Computed values

At the GGA-PBEsol level, In₃GaSbBi₃ (space group No. 25) (+1% uniaxial strain parallel to [100]) shows a mean atomic volume of 28 Å^3/atom. At the r²SCAN level, HfMoCSi (space group No. 160) shows a mean atomic volume of 14 Å^3/atom. At the GGA-PBEsol level, ordered AgGa₁.₇₅Al₀.₂₅ (space group No. 38) shows a mean atomic volume of 19 Å^3/atom. Experiment gives Sb2Te3 (R-3m) a volume of 31.97 Å³/atom (302 K, diffraction). According to LDA, antimony(III) telluride (space group No. 166) has a mean atomic volume of 31 Å^3/atom. At the PBE+D3 level, ordered Ga₀.₇₅Al₀.₂₅N (space group No. 6) (biaxially strained by -1% in the (001) plane) shows a mean atomic volume of 11 Å^3/atom. At the PET-OMat-S (machine-learned potential) level, Tl2Ga2SeTe3 (space group Cmcm) shows a mean atomic volume of 31 Å^3/atom. At the GGA-PBE level, Nb₃CN₂ (space group No. 12) (biaxially strained by -0.75% in the (001) plane) shows a mean atomic volume of 11 Å^3/atom. At the r²SCAN level, Mg₃SbBi (space group No. 156) (biaxially strained by -0.8% in the (0001) plane) shows a mean atomic volume of 27 Å^3/atom. At the PET-MAD-S 1.6+D3(BJ) (machine-learned potential) level, Mg2GeSiN4 (space group Pc) (+0.8% uniaxial strain along [100]) shows a mean atomic volume of 11 Å^3/atom. According to GGA-PBEsol, K₄CuAlF₈ (space group No. 12) (biaxially strained by -3% in the (001) plane) has a mean atomic volume of 15 Å^3/atom. At the GGA-PBEsol level, In₃P₂As (space group No. 25) (biaxially strained by +1% in the (001) plane) shows a mean atomic volume of 27 Å^3/atom. According to PET-OMAD-S (machine-learned potential), TaCuAl₂ (space group No. 139) has a mean atomic volume of 15 Å^3/atom. According to SevenNet-0 (machine-learned potential), ordered InAl₀.₅Ga₀.₅O₃ (space group No. 146) (biaxially strained by -1% in the (0001) plane) has a mean atomic volume of 11 Å^3/atom. According to r²SCAN+rVV10, Li₄TiCO₆ (space group No. 5) has a mean atomic volume of 10 Å^3/atom. At the GGA-PBE level, ordered Cd₀.₅Zn₀.₅Se₀.₅Te₀.₅ (space group No. 160) shows a mean atomic volume of 30 Å^3/atom. According to GGA-PBE, Mo2PtAg (space group Pmm2) (+1% uniaxial strain along [001]) has a mean atomic volume of 16 Å^3/atom. At the GGA-PBEsol level, In₂ScBN₄ (space group No. 8) shows a mean atomic volume of 12 Å^3/atom. According to LDA, In₂GaP₃ (space group No. 44) (+1.5% uniaxial strain parallel to [100]) has a mean atomic volume of 23 Å^3/atom. At the GGA-PBE level, HfSn3O8 (space group Pmm2) shows a mean atomic volume of 12 Å^3/atom. According to LAK, ordered ZrGe₀.₅Si₀.₅S (space group No. 115) (biaxially strained by -0.8% in the (001) plane) has a mean atomic volume of 18 Å^3/atom. At the MACE-MPA-0 (machine-learned potential) level, ordered Hf₀.₂₅Zr₀.₇₅S₂ (space group No. 115) shows a mean atomic volume of 21 Å^3/atom. At the r²SCAN level, Zr₃Al₃C₅ (space group No. 194) shows a mean atomic volume of 12 Å^3/atom. According to GGA-PBE, LiPO₂ (space group No. 166) has a mean atomic volume of 10 Å^3/atom. At the GGA-PBE level, Na₂ZnO₂ (space group No. 14) shows a mean atomic volume of 14 Å^3/atom.